With PBEsol0, we obtain for CrVO4-type PVO4 [Cmcm] (-1.2% [100] uniaxial strain) (remark: not the ground state) a net spin moment of 0.33 μB/atom.

With DFT-LDA, we obtain for spinel CdCr2S4 [Fd-3m] (FM) a net spin moment of 0.86 μB/atom. Measurements on CdCr2S4 (Fd-3m) find a saturation moment per atom of 0.8571 μB.

Calculations on Ti4CrC5 [R-3m] (under biaxial strain of -1.5% in the (0001) plane) with LAK yield a net spin moment of 0.16 μB/atom.

Calculations on FeNiTi2O6 [R3] with DFT (r2SCAN) yield a net spin moment of 0.00 μB/atom.